Calculated properties

Q: What does PBE give for VO in Pm-3m (no spin)?
A: The volumetric mass density is 5.55 g/cc, the cohesive energy (E_coh) is 6.24 eV/atom and the electronic DOS g(E_F) is 0.64 per eV per atom.
In the lab, VO (Fm-3m) shows a cohesive energy of 1195 kJ/mol (heats of formation). In the lab, VO (rock-salt, Fm-3m) shows a density of 5.55 g/cm³ (298 K, highly defective lattice with vacancies, pyknometry).

Q: What does r²SCAN+rVV10 give for Pb3GeO5 in P1?
A: The E_form is -1.51 eV/atom.

Task: estimate the PBE result for RbV2O4 in C2/m.
Answer: largest local moment 1.13 μB, saturation magnetic polarisation J_s 0.35 T, absolute value of the spin polarization at E_F 100 % and energetic preference for ferromagnetism over the lowest-lying alternative ordering 0.0 meV per magnetic atom

Q: What does r2SCAN give for AgCuZr2F11 in Cmmm?
A: The mean atomic volume is 15.2 A^3/atom.

Task: estimate the PBE result for alpha-SrUO4.
Answer: computed lowest direct bandgap 2.20 eV

Q: What does r²SCAN+U give for CoP2O6 in C2?
A: The computed lowest direct bandgap is 4.32 eV.

Q: What does HSE06 give for Cu2In2SiS6 in Cc?
A: The computed VBM–CBM gap is 1.80 eV.

Q: What does r2SCAN give for Na4LiF5 in R-3m?
A: The computed VBM–CBM gap is 7.52 eV.

Q: What does r2SCAN give for SrCa2Hf3N6 in C2/m?
A: The computed VBM–CBM gap is 0.81 eV.

Task: estimate the r²SCAN+rVV10 result for HgAu2GeTe4 in I222.
Answer: incompressibility 23 GPa

Q: What does r2SCAN give for CaLu2O4 in Fd-3m?
A: The volumetric mass density is 7.20 g/cc, the energy relative to competing phases is 36 meV atom⁻¹ and the cohesive energy (E_coh) is 6.80 eV/atom.
Measurements on CaLu2O4 (CaFe2O4 type, Pnma) find a density of 8.09 g/cm³ (single crystal, X-ray diffraction).

Q: What does r²SCAN+rVV10 give for Tl2PbCdSe4 in I-42m?
A: The volumetric mass density is 7.73 g/cc, the energy relative to competing phases is 84 meV atom⁻¹ and the cohesive energy (E_coh) is 2.94 eV/atom.

Task: estimate the r2SCAN result for La2AgIn in Fm-3m.
Answer: E_form -0.45 eV/atom

Task: estimate the r2SCAN result for Cs2PtAs2 in Pnma.
Answer: E_form -0.66 eV/atom

Task: estimate the r2SCAN result for alpha-CsReO4.
Answer: mean atomic volume 21.5 A^3/atom

Task: estimate the HSE06 result for Ca5Al2As2S5 in P3m1.
Answer: computed VBM–CBM gap 1.97 eV

Task: estimate the r2SCAN result for BaAc2Cu2O6 in I4/mmm.
Answer: computed lowest direct bandgap 0.91 eV

Task: estimate the r²SCAN+D4 result for SbAsBr5F3 in P-1.
Answer: total magnetic moment per atom 0.00 μB per atom

Q: What does r²SCAN+U give for LiU2O6 in R3?
A: The volumetric mass density is 7.56 g/cc.

Task: estimate the PBE result for GdOs2B2 in Fddd.
Answer: mean atomic volume 14.9 A^3/atom

Task: estimate the r²SCAN linear response result for BaNi2F6 in P4/mmm.
Answer: width of the magnon spectrum calculated by linear response 97 meV, paramagnetic Curie temperature θ_p from linear-response theory -360 K and magnon velocity from linear response 34.1 km/s

Q: What does r²SCAN+U give for Na2AlCrO4 in P2/m?
A: The E_form is -2.56 eV/atom.

Q: What does r2SCAN give for RbC2N3 in R3 (treated as non-magnetic)?
A: The mean atomic volume is 14.2 A^3/atom.
As measured, RbC2N3 (Pbcm) has a volume of 18.06 Å³/atom (diffraction).

Q: What does r2SCAN give for ZrBeC in P6_3/mmc?
A: The total magnetic moment per atom is 0.00 μB per atom.